Calculated properties

Ca4SSe3 (Cmmm) (-3.6% biaxial strain in the (001) plane) was studied in DFT (PBEsol), where its lowest zone-center optical phonon frequency (negative if imaginary) equals 80.64 cm^-1, its average high-frequency dielectric constant equals 5.871 and its directionally averaged long-wavelength refractive index equals 2.423.
In experiments on unstrained YNi2Si2 (I4/mmm), the volume is 14.97 Å³/atom (diffraction). YNi2Si2 (I4/mmm) ((110) in-plane biaxial strain of -2%) was studied in PET-OMAD-S (machine-learned potential), where its volume per atom equals 14 Å^3/atom.
Within HSEsol, BaSr2Mg6N6 (P-31m) is found to have a theoretical band gap Eg of 2.6 eV.
Within r2SCAN+SOC, Ti3MoIr2 (Cmmm) ((001) in-plane biaxial strain of -1%) is found to have a volume per atom of 15 Å^3/atom.